Ba2DyBiO6 (Fm-3m): theory against experiment

### Volume
| source | value | notes |
|---|---|---|
| GGA-PBEsol | 15.83 Å³/atom | calculated |
| GGA-PBE | 16.38 Å³/atom | calculated |
| PET-OMat-S (machine-learned potential) | 16.53 Å³/atom | calculated |
| r²SCAN | 15.95 Å³/atom | calculated |
| experiment | 15.81 Å³/atom | diffraction |

### Lattice constant a
| source | value | notes |
|---|---|---|
| GGA-PBEsol | 8.587 Å | calculated |
| experiment | 8.583 Å | ordered perovskite |